At the r2SCAN meta-GGA level, KLaNbMoO6 (space group C2/m) shows a ΔEf of -2.82 eV per atom.
According to HSE06 hybrid DFT, RbCa2InI6 (space group No. 11) has a calculated smallest direct band-gap energy Eg,dir of 3.99 eV.
According to r²SCAN+rVV10, CaIn2As2 (space group P63/mmc) has a bulk modulus B of 55 GPa.
According to r2SCAN meta-GGA, Pd4Pt3Cu4 (space group No. 166) has a centroid of the occupied copper d states of -2.27 eV.
According to r2SCAN meta-GGA, B2 LiPd has a V/N of 13.0 A^3/atom. Experimentally, LiPd (Pm-3m) has a volume of 13.19 Å³/atom (diffraction).
According to r²SCAN+U, RbFeIO6 (space group No. 5) (remark: the magnetic order is undecided) has a largest atom-resolved magnetic moment of 3.43 μ_B, a net magnetization of 0.32 T and an energy of the lowest non-ferromagnetic order relative to the ferromagnetic state of 0.0 meV per magnetic atom.
According to r²SCAN+rVV10, CsNbI3 (space group No. 187) has a calculated band gap of 1.41 eV.
At the r²SCAN+rVV10 level, MgPdCl6 (space group No. 146) shows a net spin moment of 0.00 μ_B/atom.
According to r²SCAN+rVV10, MgCd2S3 (space group No. 164) has a bulk modulus B of 84 GPa.
According to r2SCAN meta-GGA, Ni12Al (space group R-3) has a D_calc of 8.76 g/cm³, a formation energy ΔEcp relative to the most competing phases of 19 meV per atom, a cohesive energy (E_coh) of 4.68 eV per atom and a density of states at the Fermi energy of 0.89 per eV per atom.
According to r2SCAN meta-GGA, ZrNi3 (space group No. 221) (nonmagnetic calculation) has a D_calc of 8.64 g/cm³, a cohesive energy (E_coh) of 5.31 eV per atom and a density of states at the Fermi energy of 0.365 per eV per atom. When ZrNi3 (P63/mmc) is measured, the density is 8.3 g/cm³.
At the r2SCAN meta-GGA level, Mn7Fe2Sb8 (space group No. 156) shows a V/N of 20.5 A^3/atom.